Simulation summary

## InGaPSb (space group R3m)
PBEsol results
density of states within about 0.2 eV of the Fermi level: 0.079 states/eV per atom

## tetragonal Hf2MnFeRu4 (space group No. 139)
r2SCAN+rVV10 results
net moment: 0.95 μB/atom

## tetragonal AgAlSnS4 (space group No. 82), +1.6% biaxial strain in the (001) plane, other dimensions held
r2SCAN results
static permittivity: 8.4

## orthorhombic CaGe (space group No. 63), +3% biaxial strain in the (001) plane, other dimensions held
HSE06 results
lowest optical phonon at the zone centre (negative if imaginary): 70.61 cm⁻¹

## RuW2C2N (space group Amm2)
PET-OMAD-S (machine-learned potential) results
energy of formation: -0.03 eV/atom

## orthorhombic LaCeIr2Ga6 (space group No. 38), +2% biaxial strain in the (001) plane
SOGGA results
density of states within about 0.2 eV of the Fermi level: 0.982 states/eV per atom
energy relative to the unstrained cell: 4.350 meV/atom
mean in-plane stress, positive in tension: 1.683 GPa

## Ta2WRu (space group Fm-3m)
PBEsol results
mean Fermi velocity: 4.232 10⁵ m/s
shear modulus (Hill average): 128.4 GPa
Young's modulus (Hill average): 333.1 GPa
elastic constant C11: 492.4 GPa
elastic constant C12: 164.4 GPa
elastic constant C44: 108.9 GPa

## c-BAs, +3% uniaxial strain along [001]
GFN1-xTB (tight binding) results
remark: without LO-TO splitting
top optical phonon: 687 cm-1
lab value: unstrained BAs (zinc blende, F-43m): highest zone-centre phonon 698 cm⁻¹ (single crystal, 294 K, Raman spectroscopy)

## tetragonal MgIn2S4 (space group No. 82)
r2SCAN results
density: 3.549 g/cm³
mean distance to the nearest neighbour: 2.463 Å
lattice constant a: 5.654 Å
lattice constant c: 11.19 Å
mean distance from S to its 3 nearest neighbours: 2.470 Å
lab value: MgIn2S4 (spinel, Fd-3m): density 4.132 g/cm³ (X-ray density)

## tetragonal Ag2CdPbO4 (space group No. 121)
HSE06 results
calculated band gap: 0.00 eV

## tetragonal ordered CdSe0.5Te0.5 (space group No. 115), -0.75% uniaxial strain along [001]
LDA results
volume: 29.7 Å³/atom

## orthorhombic Rb2TlNO4 (space group No. 44)
HSE06 results
calculated smallest direct gap: 4.553 eV

## MgAl2Si2 (space group P-3m1)
r2SCAN-L results
energy of formation: -0.02 eV/atom

## orthorhombic PbGeSi2O8 (space group No. 71)
PET-OMAD-S (machine-learned potential) results
remark: without LO-TO splitting
top optical phonon: 850 cm-1

## hexagonal ordered BCl1.5I1.5 (space group No. 174), at 0.5 GPa
DD-PBE0 results
calculated smallest direct gap: 5.247 eV

## trigonal Pb2HgS2Se (space group No. 164)
PBEsol results
remark: without LO-TO splitting
top optical phonon: 221 cm-1